DFT results

r2SCAN run on η2-CuAl in C2/m, monoclinic, biaxial ε_∥ = +2%, (001) plane finished: atomic volume = 14.0 Å^3/atom [lab value: unstrained CuAl (C2/m): volume = 14.03 Å³/atom (diffraction)]